Computed values

CoOs3Ir6 (P4/nmm) | r2SCAN meta-GGA | net magnetization 0.24 μB/atom
TlPdSb2O8 (Immm) | HSE06 hybrid DFT | net magnetization 0.00 μB/atom
FeNbO4 (Pnc2) | r2SCAN meta-GGA | V/N 10.9 A^3/atom; vs experiment: FeNbO4 (P2/c): volume 10.82 Å³/atom (diffraction)
Ac2NiO4 (I4/mmm) | r²SCAN linear response, Monte Carlo | antiferromagnetic ordering temperature T_N from linear-response exchange parameters 240 K
α-BaZn2As2 (Pnma) | HSE06 hybrid DFT | computed band gap 0.78 eV; vs experiment: BaZn2As2 (tetragonal ThCr2Si2-type (beta), I4/mmm): band gap 0.23 eV (ceramic, four-probe dc conductivity)
PtGeTe (Pmn21) | r²SCAN+rVV10 | net magnetization 0.00 μB/atom
TiRe2Si (Fm-3m) | DFT (PBE) | net magnetization 0.00 μB/atom
Ca2Ge (Pnma) | r²SCAN+rVV10 | V/N 27.4 A^3/atom; vs experiment: Ca2Ge (P63mc): volume 31.39 Å³/atom (diffraction)
La3InC (Pm-3m) | r²SCAN+rVV10 | V/N 28.6 A^3/atom
Rb2AuAs (Cmcm) | HSE06 hybrid DFT | computed band gap 1.58 eV
Y3Hg2Ga4 (P-62m) | r2SCAN meta-GGA | volumetric mass density 8.10 g/cm^3 | decomposition energy (negative if stable) 48 meV per atom | cohesive energy 3.37 eV per atom | electronic density of states at the Fermi level N(EF) 0.47 per eV per atom
Sr3Ni (Pnma) | r2SCAN meta-GGA | volumetric mass density 3.16 g/cm^3 | cohesive energy 2.51 eV per atom | electronic density of states at the Fermi level N(EF) 0.65 per eV per atom